{"compound": "Ag3AuSe2", "space_group": "R32, #155", "method": "PET-OMat-S (machine-learned potential)", "volume [Å³ per atom]": 22.9, "experiment": "Ag3AuSe2 (I4132): volume 20.62 Å³/atom (diffraction)"}
{"compound": "Cs5F4Cl", "space_group": "C2/m, #12", "system": "+2.25% [100]/[010] shear strain", "method": "HSE", "calculated band gap [eV]": 6.54}